Computed values

PET-OMAD-S (machine-learned potential) gives SrSc$_3$Zn$_2$ (No. 123) a lowest zone-center optical phonon frequency (negative if imaginary) of 57.78 cm^-1.
AM05 predicts that Li$_2$O (No. 225) has a lowest zone-center optical phonon frequency (negative if imaginary) of 432.1 cm^-1, a ⟨ε$_∞$⟩ of 2.880, a polarization-averaged long-wavelength refractive index of 1.697 and an optical birefringence (extraordinary minus ordinary) of 0.000. In the lab, it shows an electronic permittivity of 2.68 (infrared reflectivity) and a refractive index of 1.644 (at 589.3 nm, 293 K).
r²SCAN gives Be$_2$HgSSe$_2$ (No. 36) a lowest zone-center optical phonon frequency (negative if imaginary) of 41.71 cm^-1, a ⟨ε$_∞$⟩ of 6.600 and a polarization-averaged long-wavelength refractive index of 2.569.
LDA predicts that solid hydrogen peroxide (HO) (+2.4% biaxial strain in the (110) plane, other dimensions held) has a lowest zone-center optical phonon frequency (negative if imaginary) of 123.7 cm^-1.
r²SCAN gives Ti$_{10}$CdIn (No. 12) (-3% uniaxial strain along [100]) a lowest zone-center optical phonon frequency (negative if imaginary) of 79.82 cm^-1.
r²SCAN gives GaNbO$_4$ (No. 216) (+1.5% uniaxial strain along [110], other dimensions held) a lowest zone-center optical phonon frequency (negative if imaginary) of 62.43 cm^-1, a ⟨ε$_∞$⟩ of 2.355 and a polarization-averaged long-wavelength refractive index of 1.534.
r²SCAN gives SiC (Imm2) (-0.8% biaxial strain in the (100) plane) a lowest zone-center optical phonon frequency (negative if imaginary) of 264.6 cm^-1, an average lattice thermal conductivity at 300 K of 239.4 W m⁻¹ K⁻¹ and an average lattice thermal conductivity of the isotopically pure crystal at 300 K of 261.6 W m⁻¹ K⁻¹. In experiments on unstrained SiC (hexagonal (listed as wurtzite), P63mc), the thermal conductivity is 4.9 W/(cm K).
GGA-PBEsol predicts that AlNbMo4 (P-3m1) has a lowest zone-center optical phonon frequency (negative if imaginary) of 161.0 cm^-1.
PET-OMat-S (machine-learned potential) predicts that TiMoC (No. 157) has a lowest zone-center optical phonon frequency (negative if imaginary) of 140.3 cm^-1.
PET-OMAD-S (machine-learned potential) predicts that LiVO$_3$ (No. 8) has a lowest zone-center optical phonon frequency (negative if imaginary) of 54.81 cm^-1.
GGA-PBEsol predicts that Li$_2$TiF$_6$ (No. 162) (+3.38% shear strain between [0001] and [1-100]) has a lowest zone-center optical phonon frequency (negative if imaginary) of 166.3 cm^-1, a ⟨ε$_∞$⟩ of 2.579 and a polarization-averaged long-wavelength refractive index of 1.606.
r²SCAN gives InGaS$_2$ (No. 140) a lowest zone-center optical phonon frequency (negative if imaginary) of 46.99 cm^-1.